{"formula": "ordered MnS0.5Te0.5", "sg": "Pm, monoclinic", "case": "ε_[100] = +0.75%, uniaxial", "xc": "r2SCAN+rVV10", "magnetic moment [μB/atom]": 0.0}
{"formula": "ordered SrZr0.5Hf0.5O3", "sg": "Amm2, orthorhombic", "xc": "DFT (PBE)", "calculated band gap [eV]": 3.6}
{"formula": "L12 LaPd3", "sg": "Pm-3m", "xc": "DFT-LDA", "volume [Å³/atom]": 17, "lab value": "volume = 18.98 Å³/atom (diffraction)"}
{"formula": "Li2MgMn3O8", "sg": "R-3m, rhombohedral", "xc": "PW91", "magnetic moment [μB/atom]": 0.6, "lab value": "Li2MgMn3O8 (P4332): net moment = 0.643 μB/atom (roughly, at 1.8 K, by magnetisation measurements, on a polycrystal)"}